When tetragonal SrPbP [No. 129] (at 3 GPa) is calculated with r2SCAN meta-GGA, the mean density of states in a window of roughly ±0.2 eV centred on EF is 0.243 states/eV per atom.
We ran HSE06 hybrid DFT on tetragonal BaAgZnGa2 [No. 119] and found that its enthalpy of formation is -0.32 eV atom⁻¹.
When orthorhombic Mg3WP3 [No. 63] is calculated with PET-MAD-S 1.6 (machine-learned potential) (remark: without LO-TO splitting), the highest optical phonon frequency at Γ is 397 cm⁻¹.
When monoclinic Pb2CdSnTe4 [No. 10] is calculated with BEEF-vdW, the bulk modulus B is 37 GPa.
When Li3CeBi2 [P-3m1] (+0.75% biaxial strain in the (10-10) plane) is calculated with r2SCAN meta-GGA, the maximum spin magnetic moment on a single atom is 1.058 μB, the strain energy per atom is 0.707 meV per atom and the direction-averaged in-plane stress σip (positive for tension) is 0.616 GPa.
We ran DFT (PBEsol) on trigonal Ba2CdF6 [No. 164] (remark: doubtful) and found that its hole effective mass (harmonic mean over directions) is 2.175 m_e.
When tetragonal Sr2In2O5 [No. 121] (on the lattice of Ba2In2O5) is calculated with r2SCAN meta-GGA, the computed energy band gap is 1.96 eV.
When hexagonal HfZr2 [No. 191] (-1.5% biaxial strain in the (0001) plane) is calculated with SevenNet-l3i5 (machine-learned potential), the minimum optical phonon frequency ω_min at the Γ point (imaginary modes negative) is 15.92 cm⁻¹.
We ran r2SCAN meta-GGA on B19 TiPt [No. 51] (+1% biaxial strain in the (001) plane) and found that its minimum optical phonon frequency ω_min at the Γ point (imaginary modes negative) is 68.31 cm⁻¹.
We ran PET-MAD-S 1.6 (machine-learned potential) on monoclinic Cu2HgSnSeS2Te [No. 8] and found that its Voigt–Reuss–Hill shear modulus is 19.11 GPa, its VRH Young's modulus is 51.72 GPa, its highest zone-center phonon frequency of the computed cell is 291.4 cm⁻¹, its E_mix (ref. Cu2HgSnSe3Te and Cu2HgSnS3Te, both Cm) is 6.616 meV per atom, its VRH Poisson's ratio is 0.353 and its longitudinal sound velocity vl (polycrystalline) is 3.704 km/s.
We ran PET-OMat-S+D3(BJ) (machine-learned potential) on tetragonal Ba4CaS5 [No. 139] and found that its enthalpy of formation is -2.19 eV atom⁻¹.
We ran DFT (PBEsol) on tetragonal LaIrAl6 [No. 123] and found that its elastic stiffness coefficient c33 is 158.2 GPa, its elastic stiffness coefficient c44 is 54.79 GPa, its VRH Poisson's ratio is 0.268, its longitudinal sound velocity vl (polycrystalline) is 5.586 km/s, its S-wave velocity of the polycrystalline material is 3.145 km/s and its Debye temperature derived from elastic moduli is 389.5 K.
In the lab, TlI (Cmcm) shows a band gap of 2.79 eV. We ran HSE06 hybrid DFT on rock salt TlI and found that its computed energy band gap is 2.83 eV.
When rhombohedral TiTa4 [No. 166] is calculated with EAM (force field), the bulk modulus B is 168 GPa.
We ran HSE06+D3(BJ) on Pt4S5Se3 [Pm] (remark: doubtful: it relaxed to a cell whose proportions differ from the given one's by over 8%) and found that its enthalpy of formation is -0.50 eV atom⁻¹.
We ran DFT (PBEsol) on Li2HgSiS2Se2 [C2] (remark: without LO-TO splitting) and found that its highest optical phonon frequency at Γ is 513 cm⁻¹.
We ran r2SCAN meta-GGA on cubic Mg3HgTe4 [No. 215] (at 2 GPa) and found that its average volume per atom is 32.6 Å3/atom.
Experimentally, NbS2 (rhombohedral, R3m) has a density of 4.4 g/cm³ (298 K). When NbS2 [P63/mmc] is calculated with r2SCAN+D3(BJ), the crystal density is 4.549 g cm⁻³, the average nearest-neighbor distance is 2.472 Å, the a-axis lattice constant is 3.352 Å, the unit-cell parameter c is 23.57 Å and the mean distance d_avg of the 3 nearest atoms from the S site is 2.472 Å.
We ran r2SCAN meta-GGA on Cd2AgInS4 [Cm] (on the lattice of Mg2AgInS4) and found that its average nearest-neighbor distance is 2.448 Å and its mean distance d_avg of the 4 nearest atoms from the Cd site is 2.497 Å.
When trigonal Rb2AgIrCl6 [No. 164] is calculated with r2SCAN meta-GGA, the hole effective mass (harmonic mean over directions) is 2.024 m_e.
We ran N12 on tetragonal AgPbSeF [No. 129] and found that its average volume per atom is 19.7 Å3/atom.
When Al6P5As [P-4m2] is calculated with GFN1-xTB (tight binding), the elastic stiffness coefficient c44 is 46.62 GPa, the VRH Poisson's ratio is 0.279, the Vickers hardness (empirical model) is 5.431 GPa, the longitudinal sound velocity vl (polycrystalline) is 6.820 km/s, the S-wave velocity of the polycrystalline material is 3.774 km/s and the Debye temperature derived from elastic moduli is 450.4 K.
We ran SevenNet-l3i5 (machine-learned potential) on monoclinic Ga2In2As2PSb [No. 3] and found that its enthalpy of formation is -0.25 eV atom⁻¹.
We ran MACE-MPA-0 (machine-learned potential) on tetragonal HfNb2N [No. 129] and found that its average volume per atom is 15.1 Å3/atom.
We ran r2SCAN meta-GGA on orthorhombic Sc4Se5S [No. 43] and found that its hole effective mass (harmonic mean over directions) is 0.366 m_e, its Voigt–Reuss–Hill shear modulus is 36.28 GPa, its VRH Young's modulus is 88.66 GPa, its highest zone-center phonon frequency of the computed cell is 309.5 cm⁻¹, its E_mix (ref. Sc2S3 and Sc2Se3, both Fddd) is 3.290 meV per atom and its VRH Poisson's ratio is 0.222.
When ZrV2CuN [P4/mmm] is calculated with HSE06 hybrid DFT (remark: without LO-TO splitting), the highest optical phonon frequency at Γ is 761 cm⁻¹.
When tetragonal Hg2AgAlS4 [No. 121] is calculated with DFT (PBEsol), the bulk modulus B is 66 GPa.
When monoclinic La8SeO3 [No. 8] is calculated with r2SCAN meta-GGA, the average volume per atom is 28.1 Å3/atom.
We ran r2SCAN meta-GGA on Zn2Sn2As3Sb [C2] (-2.4% biaxial strain in the (001) plane) and found that its average volume per atom is 26.0 Å3/atom.
When monoclinic Cu2ScInW4O16 [No. 5] is calculated with HSE06 hybrid DFT, the enthalpy of formation is -2.04 eV atom⁻¹.
When monoclinic TlNbOBr4 [No. 5] (+5.4% shear strain between [010] and [100]) is calculated with r2SCAN+rVV10, the strain energy per atom is 2.946 meV per atom and the shearing stress is 0.645 GPa.
Experiment gives unstrained WP (Pnma) a volume of 14.39 Å³/atom (diffraction). When MnP-type WP (-2% uniaxial strain along [100]) is calculated with MACE-MPA-0 (machine-learned potential), the average volume per atom is 14.5 Å3/atom.